PdPtCoMn (No. 25) by PBE → longest center-to-vertex distance in the Mn coordination polyhedron 2.786 Å
cuprite (cuprous oxide) by MACE-MPA-0 (machine-learned potential) → Hill shear modulus 8.61 GPa, Young's modulus E in the Hill approximation 25.20 GPa, elastic constant C$_{11}$ 130.9 GPa, elastic constant C$_{12}$ 107.3 GPa, elastic constant C$_{44}$ 6.96 GPa, Poisson's ratio (Voigt–Reuss–Hill average) 0.464 [observed: shear modulus 10.35 GPa (Cu2O type, Hill average from single-crystal elastic constants, ultrasonic pulse), Young's modulus 30.1 GPa, C11 121 GPa (cuprite, simple cubic, quoted earlier experiment), C12 108.6 GPa (cuprite, 293 K), C44 12.14 GPa (293 K, ultrasonic pulse echo), Poisson's ratio 0.453 (Cu2O type, 293 K, Hill average from single-crystal elastic constants, ultrasonic pulse)]
SnPbSr$_{2}$O$_{6}$ (No. 225) by PBEsol → heat of formation -1.98 eV per atom
WMoN2 (P-3m1), +2.25% shear strain between [0001] and [1-100] by PET-OMat-S (machine-learned potential) → energy difference ΔE with respect to the unstrained lattice 4.650 meV per atom, shearing stress 6.389 GPa
CdSnTeSe (No. 5) by PBE → average DOS within approximately ±0.2 eV of the Fermi level 0.212 states/eV per atom, Hill shear modulus 14.09 GPa, Young's modulus E in the Hill approximation 37.05 GPa
ScCu2GaO4 (P-3m1), +1.6% uniaxial strain along [0001] by PBEsol → a-axis lattice constant 3.075 Å, unit-cell parameter c 11.57 Å, calculated density 5.357 g/cc, mean distance to the closest neighbouring atom 1.900 Å, distance from gallium to the closest atom in its first coordination shell 2.035 Å, longest center-to-vertex distance in the Ga coordination polyhedron 2.035 Å
CuCaOSe (No. 47) by LDA (remark: doubtful) → average DOS within approximately ±0.2 eV of the Fermi level 0.298 states/eV per atom
L10 ZnNi, -2.4% biaxial strain in the (001) plane by PET-OMAD-S (machine-learned potential) → energy difference ΔE with respect to the unstrained lattice 5.749 meV per atom, average in-plane stress (σ$_{xx}$ + σ$_{yy}$)/2 (tensile > 0) -3.251 GPa
K3NaCr2O8 (P-3m1) by PBE → lowest zone-center optical phonon frequency (negative if imaginary) 28.93 cm^-1, average high-frequency dielectric constant 2.725, long-wavelength index of refraction (isotropic average) 1.651, birefringence (n$_{e}$ − n$_{o}$) 0.012 [observed: refractive index 1.7361 (hexagonal, at 589 nm, along c)]
AlCuCo (No. 74) by PET-OMat-S (machine-learned potential) (remark: without LO-TO splitting) → highest-frequency Γ mode without LO–TO splitting 407 cm^-1
NiZnSn2 (P-3m1) by PBEsol → Debye temperature derived from elastic moduli 279.4 K
TiHfPb$_{2}$O$_{6}$ (No. 160) by SevenNet-0 (machine-learned potential) (remark: without LO-TO splitting) → highest-frequency Γ mode without LO–TO splitting 773 cm^-1
GeSnS3Se (P3m1), -4.5% biaxial strain in the (0001) plane by PBE+D3(BJ) → energy difference ΔE with respect to the unstrained lattice 46.68 meV per atom, average in-plane stress (σ$_{xx}$ + σ$_{yy}$)/2 (tensile > 0) -8.169 GPa
WMoSi4 (P2), -0.8% biaxial strain in the (010) plane by SevenNet-0 (machine-learned potential) → energy difference ΔE with respect to the unstrained lattice 1.233 meV per atom, average in-plane stress (σ$_{xx}$ + σ$_{yy}$)/2 (tensile > 0) -1.803 GPa
ordered W$_{0.5}$Mo$_{0.5}$O$_{3}$ (No. 99), -2% biaxial strain in the (001) plane by PBEsol (remark: doubtful: the gap is so narrow that the bands may be crossed or inverted) → computed minimum direct band gap 0.074 eV
V$_{2}$K$_{3}$F$_{9}$ (No. 190) by PBE+U → volume per atom 16.4 Å^3/atom
ReSTe (No. 160) by LDA (remark: without LO-TO splitting) → highest-frequency Γ mode without LO–TO splitting 390 cm^-1
VOF$_{3}$ (vanadium oxytrifluoride) (No. 30) by HSEsol → computed minimum direct band gap 3.505 eV
ZrTiO4 (I-4m2) by PBE → volume per atom 13.1 Å^3/atom
GeZn$_{2}$PSb (No. 99), at 6 GPa by PBE → a-axis lattice constant 3.823 Å, unit-cell parameter c 6.925 Å, calculated density 5.843 g/cc, mean distance to the closest neighbouring atom 2.640 Å, distance from zinc to the closest atom in its first coordination shell 2.588 Å, longest center-to-vertex distance in the Zn coordination polyhedron 2.919 Å
beta-quartz silica by Tersoff (force field) → volume per atom 14.3 Å^3/atom [observed: volume 13.23 Å³/atom (diffraction)]
SrTi2SnO6 (P4/mmm) by SCAN → computed minimum direct band gap 1.970 eV
β-gallium(II) sulfide (No. 194), +1% biaxial strain in the (0001) plane by MACE-MPA-0+D3(BJ) (machine-learned potential) (remark: without LO-TO splitting) → highest-frequency Γ mode without LO–TO splitting 348 cm^-1 [observed: unstrained GaS (β, P63/mmc): highest zone-centre phonon 360.6 cm⁻¹ (single crystal, 298 K, A1g, highest Raman-active mode, Raman scattering)]
AlInPAs (No. 160), +2.25% shear strain between [1-100] and [0001] by MACE-MPA-0 (machine-learned potential) → energy difference ΔE with respect to the unstrained lattice 0.947 meV per atom, shearing stress 0.541 GPa
Ni$_{9}$Pt$_{2}$Fe (No. 123), +1% biaxial strain in the (110) plane by EAM (force field) → volume per atom 11.4 Å^3/atom
CoAl$_{2}$Ru (No. 225), at 5 GPa by PBE → volume per atom 12.3 Å^3/atom
Cd$_{3}$Ge (No. 225) by MACE-MPA-0 (machine-learned potential) → volume per atom 22.6 Å^3/atom
D03 NiFe$_{3}$ by CHGNet 0.3.0 (machine-learned potential) → volume per atom 11.6 Å^3/atom
GeSi$_{2}$C$_{3}$ (No. 186), -1.6% biaxial strain in the (11-20) plane by MACE-MPA-0 (machine-learned potential) → energy difference ΔE with respect to the unstrained lattice 8.216 meV per atom, average in-plane stress (σ$_{xx}$ + σ$_{yy}$)/2 (tensile > 0) -7.518 GPa
MgSiAs$_{2}$ (magnesium silicon arsenide) (No. 166) by PBE → heat of formation -0.12 eV per atom
fluorite-type cobalt disilicide by LDA → volume per atom 12.3 Å^3/atom [observed: volume 12.87 Å³/atom (diffraction)]
Cr$_{2}$NaKSe$_{4}$ (No. 12), spins alternating (001) planes by vdW-DF-cx → magnetic moment 0.00 μB per atom